Benchmark for Fe(N2H5)2(SO4)2 (P-1)

Volume: calculated: r2SCAN+rVV10 8.51 Å³/atom; r2SCAN+U+rVV10 8.54 Å³/atom | lab: 8.78 Å³/atom (120 K, diffraction)